Calculated properties

Crystal; Space group; Case; experiment; Functional; Remark; Result
monoclinic C9H14I6N2O4; P21; -; -; HSE06+D3(BJ); -; theoretical lowest direct bandgap 3.207 eV
tetragonal AgCuAl2S4; I-42m; +1% biaxial strain in the (001) plane; -; SCAN; -; average electron effective mass 0.24 mₑ
triclinic C14H14Cl2N2OCd; P-1; -; a = 8.076, b = 9.357, c = 10.544 Å (single crystal, 293 K, single-crystal X-ray diffraction, on the paper's own axes); HSE06+D3; -; "mass density 1.781 g/cm³; mean NN distance 1.250 Å; cell parameter a 7.883 Å; b 9.257 Å; cell length c 10.54 Å; mean bond length between the Cd site and its 4 nearest neighbours 2.356 Å"
NbFeIrNi; Pmmm; spins 120° spiral; -; PBEsol; -; "electronic density of states near the Fermi level (within about 0.4 eV) 0.777 states/eV per atom; highest spin moment of any atom 1.431 μ_B; energy difference E − E(ferromagnetic start) 56.43 meV per Fe atom"
rhombohedral RbCN; R3m; -; -; HSE06; -; average electron effective mass 0.83 mₑ
C16H8Br2As2O2; P21/c; -; -; r2SCAN+rVV10; doubtful: the cells may differ in a second way, such as a distortion that only some of them made, so their differences needn't come from the stated change; theoretical band-gap energy 0.74 eV
monoclinic La2C2N4ClF; Pm; -; -; r2SCAN; -; average volume per atom 15.3 Å³ per atom
trigonal VTaCSe2; P3m1; -; -; HSE06+D3(BJ); -; bulk modulus B0 98 GPa
Sr2Pb4O4BrCl3; P1; -3% biaxial strain in the (001) plane; -; r2SCAN+rVV10; -; "cell parameter a 6.738 Å; b 6.804 Å; cell length c 7.933 Å; mass density 6.384 g/cm³; mean NN distance 2.461 Å; shortest Cl–X distance (X in the first shell) 2.841 Å"
cubic MnPt15; Pm-3m; -; -; PBEsol+SOC; -; "electronic density of states near the Fermi level (within about 0.4 eV) 1.117 states/eV per atom; highest spin moment of any atom 3.689 μ_B; largest magnitude of the atomic orbital moment μL 0.047 μ_B"
tetragonal SrCaZr2O6; P4/mmm; -; -; GW (G₀W₀@r2SCAN); -; "strong-absorption onset (α = 10 μm⁻¹) 6.166 eV; optical reflectance for 589 nm light 10.64 %; RI at 589 nm 1.968; k (589 nm) 0.000; RI at 193 nm 2.701; k (193 nm) 0.311"
orthorhombic TaW2C; Cmmm; -; -; r2SCAN; -; average volume per atom 14.2 Å³ per atom
trigonal Sc3TaSn2; P-3m1; -; -; PET-OMAD-S (machine-learned potential); -; lowest zone-centre optic mode frequency (negative when imaginary) 84.59 cm^-1
hexagonal NbSn2; P6422; -; -; vdW-DF-cx; -; electronic density of states near the Fermi level (within about 0.2 eV) 0.575 states/eV per atom
tetragonal Ir8Li3HgGe4; I4/mmm; -; -; HSE06; doubtful; electronic density of states near the Fermi level (within about 0.4 eV) 0.178 states/eV per atom
hexagonal Ir2B3; P63/mmc; -; -; PBEsol; -; bulk modulus B0 307 GPa